Calculated properties

BaSiP2 (C2/c) / HSE06, with r2SCAN's spin-orbit correction / computed absorber band gap in the cell: 1.41 eV
kesterite-type copper zinc germanium sulfide / HSE06, with r2SCAN's spin-orbit correction / computed absorber band gap in the cell: 1.94 eV; vs experimental value: band gap = 2.11 eV (10 K, optical transmission)
Cu2InGaS4 (I-4), light: lamp, lifetime: 1, gap: HSE06, bands: semilocal / HSE06, with r2SCAN's spin-orbit correction / computed absorber band gap in the cell: 1.70 eV
Ba3WN4 (Pbca) / HSE06, with r2SCAN's spin-orbit correction / computed absorber band gap in the cell: 2.92 eV
chalcopyrite magnesium silicon arsenide (I-42d), light: 450, lifetime: 1, gap: HSE06, bands: semilocal / HSE06, with r2SCAN's spin-orbit correction / computed absorber band gap in the cell: 1.77 eV; vs experimental value: band gap = 1.83 eV
stannite Cu2CdSiTe4 (I-42m) / HSE06, with r2SCAN's spin-orbit correction / computed absorber band gap in the cell: 1.16 eV
Hg2BeTe3 (Cmc21) / HSE06, with r2SCAN's spin-orbit correction / computed absorber band gap in the cell: 0.91 eV
Ba2OBr2 (Ibam) / HSE06, with r2SCAN's spin-orbit correction / computed absorber band gap in the cell: 4.51 eV
In4GeS4 (Pa-3) / HSE06, with r2SCAN's spin-orbit correction / computed absorber band gap in the cell: 1.98 eV
LiMoS2 (P-1) / HSE06, with r2SCAN's spin-orbit correction / computed absorber band gap in the cell: 1.60 eV
CuP4Se4I (Cmce) / HSE06, with r2SCAN's spin-orbit correction / computed absorber band gap in the cell: 2.39 eV
Li2SnS3 (C2/c), light: 520, lifetime: 1, gap: HSE06, bands: semilocal, shift: -0.03 / HSE06, with r2SCAN's spin-orbit correction and a shift set by hand (remark: with an input set by hand) / computed absorber band gap in the cell: 2.27 eV; vs experimental value: band gap = 2.38 eV (monoclinic)
CdBe4Te5 (I-4m2) / HSE06, with r2SCAN's spin-orbit correction / computed absorber band gap in the cell: 2.23 eV
Sr5Bi2Te2Se6 (P-3m1) / HSE06, with r2SCAN's spin-orbit correction / computed absorber band gap in the cell: 0.43 eV
SbAs3Te6 (P21/m) / HSE06, with r2SCAN's spin-orbit correction / computed absorber band gap in the cell: 0.59 eV
SmHO (F-43m) / HSE06, without spin-orbit coupling (remark: 4f levels left out) / computed absorber band gap in the cell: 4.72 eV
copper zinc silicon sulfide (Cu2ZnSiS4) (Pmn21) / HSE06, without spin-orbit coupling / computed absorber band gap in the cell: 2.72 eV; vs experimental value: band gap = 3.25 eV (orthorhombic, wurtzite-derived)
LaGaSe2 (Pm) / HSE06, with r2SCAN's spin-orbit correction / computed absorber band gap in the cell: 0.94 eV
MgSiAsP (I212121) / HSE06, with r2SCAN's spin-orbit correction / computed absorber band gap in the cell: 1.83 eV
2H-molybdenum disulfide / HSE06, with r2SCAN's spin-orbit correction / computed absorber band gap in the cell: 1.47 eV
Te2Se (P63mc) / HSE06, with r2SCAN's spin-orbit correction / computed absorber band gap in the cell: 0.49 eV
B1 gallium nitride / HSE06, with r2SCAN's spin-orbit correction / computed absorber band gap in the cell: 1.90 eV; vs experimental value: GaN (P63mc): band gap = 3.5 eV (bulk)
RuSi4P4 (P1), light: lamp, lifetime: 1, gap: HSE06, bands: semilocal, shift: -0.32 / HSE06, with r2SCAN's spin-orbit correction and a shift set by hand (remark: with an input set by hand) / computed absorber band gap in the cell: 1.89 eV; vs experimental value: optical gap = 1.9 eV (at an unstated temperature, by diffuse reflectance)